DFT results

We ran PBEsol on MgCd₂S₂Se (space group P3m1) and found that its calculated direct gap Eg,dir is 1.020 eV.

We ran GW (G0W0@PBE) on HfZrO3Te (space group Pmm2) and found that its calculated direct gap Eg,dir is 1.979 eV.

When β-SiC (under biaxial strain of +2.25% in the (110) plane, other dimensions fixed) is calculated with GW (G0W0@PBE), the calculated direct gap Eg,dir is 5.255 eV. As measured, unstrained SiC (3C, F-43m) has a smallest direct gap of 6.0 eV (298 K).

When Sc5AlN6 (space group P31m) is calculated with PBE, the calculated direct gap Eg,dir is 0.692 eV.

When a nanosheet of HfZrS₄ (in-plane strain: +0.75%, biaxial) is calculated with HSE06, the calculated direct gap Eg,dir is 2.063 eV.

We ran AM05 on kyanite (Al₂SiO₅) (uniaxially strained by +3% along [001]) and found that its calculated direct gap Eg,dir is 5.555 eV. When unstrained Al2SiO5 (kyanite, P-1) is measured, the band gap is 9.4 eV (300 K, normal-incidence specular reflectance).

When SnSi₃C₄ (space group Amm2) is calculated with r2SCAN, the calculated direct gap Eg,dir is 1.631 eV.

We ran PBE on TaSbV2O10 (space group P4) (+1.6% biaxial strain in the (001) plane) and found that its calculated direct gap Eg,dir is 2.152 eV.

When MoSeTe (space group P3̄m1) (under biaxial strain of +3% in the (0001) plane, other dimensions fixed) is calculated with GW (G0W0@PBE) (remark: doubtful), the calculated direct gap Eg,dir is 1.377 eV.

We ran LDA on AgSeVO₅ (space group Pbcm) and found that its calculated direct gap Eg,dir is 0.383 eV.

We ran GW (G0W0@PBE) on NaTaSO₂ (space group P4/mmm) ((110) in-plane biaxial strain of -1%) and found that its calculated direct gap Eg,dir is 2.277 eV.

When SnSi₃O₈ (space group C2) is calculated with SCAN, the calculated direct gap Eg,dir is 4.167 eV.

When β-cristobalite SiO₂ (space group I4̄2d) ((001) in-plane biaxial strain of +0.5%) is calculated with HSE06@PBE, the calculated direct gap Eg,dir is 7.513 eV. Experimentally, unstrained SiO2 (P42/mnm) has an optical gap of 8.75 eV (single crystal, 290 K, optical absorption threshold).

When LuYAl₂O₆ (space group P4/mmm) (at the lattice parameters of LaYAl₂O₆) is calculated with r2SCAN+rVV10, the calculated direct gap Eg,dir is 3.596 eV.

We ran B3LYP on Li₂ClBr (space group P3m1) ((0001) in-plane biaxial strain of -1%) and found that its calculated direct gap Eg,dir is 6.769 eV.

When Sc4HfGeSi2O14 (space group Cm) (on the lattice of In4HfGeSi2O14) is calculated with PBEsol, the calculated direct gap Eg,dir is 4.198 eV.

We ran PBE+U on Sn₃STe₂ (space group P3̄m1) (at the lattice parameters of Pb₃STe₂) (remark: doubtful: the gap is so narrow that the bands may be crossed or inverted) and found that its calculated direct gap Eg,dir is 0.117 eV.

We ran PBE on a nanosheet of GeSb₂S₄ (remark: doubtful: the gap is so narrow that the bands may be crossed or inverted) and found that its calculated direct gap Eg,dir is 0.366 eV.

We ran HSE06@PBE on AlBNP (space group P6̄m2) ((0001) in-plane biaxial strain of +0.75%) and found that its calculated direct gap Eg,dir is 1.548 eV.

We ran PBEsol0 on TiSnS₄ (space group P3̄m1) ((0001) in-plane biaxial strain of +1.6%) and found that its calculated direct gap Eg,dir is 1.787 eV.

When HfZr₂O₆ (space group Immm) is calculated with r2SCAN, the calculated direct gap Eg,dir is 4.159 eV.

We ran HSE06 on HfTiS₄ (space group P3̄m1) ((0001) in-plane biaxial strain of -1%) and found that its calculated direct gap Eg,dir is 1.266 eV.

When KMgLaH₆ (space group P3m1) (at the lattice parameters of KMgYH₆) is calculated with rSCAN, the calculated direct gap Eg,dir is 3.404 eV.

When MgTaNbO₆ (space group P4̄2₁m) (ε = -2.4% along [001], all other strain components zero) is calculated with HSE06@PBE, the calculated direct gap Eg,dir is 4.429 eV.